Simulation summary

r²SCAN gives ScBiS3 (R3c, No. 161) a net moment of 0.00 μB per atom. r²SCAN gives CdI2-type ZrTe2 a net moment of 0.00 μB per atom. r²SCAN+rVV10 predicts that Hg4TeSe3 (I-42m, No. 121) has a net moment of 0.00 μB per atom. r²SCAN+rVV10 predicts that NbLa6O12 (R-3, No. 148) has a net moment of 0.05 μB per atom. r²SCAN predicts that Zr4Sc5N10 (C2/m, No. 12) has a net moment of 0.00 μB per atom. optB86b-vdW predicts that LaSbOSe2 (P4/nmm, No. 129) has a net moment of 0.00 μB per atom. r²SCAN+rVV10 gives BaBr4 (P-1, No. 2) a net moment of 0.00 μB per atom. r²SCAN gives CoFeTiSi (F-43m, No. 216) a net moment of 0.00 μB per atom. Experimentally, it has a saturation moment per atom of 0.3108 μB (magnetometry). r²SCAN+D4 predicts that TbGaI (P-3m1) (remark: 4f moments left out) has a net moment of 0.00 μB per atom. PBE0 gives IrY3O6 (R-3, No. 148) a net moment of 0.00 μB per atom. HSE gives Ni7CuS16 (P-1, No. 2) (remark: the magnetic order is undecided) a net moment of 0.04 μB per atom. r²SCAN+rVV10 predicts that InSbSe (C2/m, No. 12) has a net moment of 0.00 μB per atom. HSEsol predicts that Ag16Cd7TcSi8O32 (P1) (remark: the magnetic order is undecided) has a net moment of 0.05 μB per atom. r²SCAN+rVV10 gives K5AuAs2 (P63/mmc) a net moment of 0.00 μB per atom. PBE0 gives Hg2MgS3 (Imm2, No. 44) a net moment of 0.00 μB per atom. r²SCAN gives MgIn2O4 (P4122) a net moment of 0.00 μB per atom.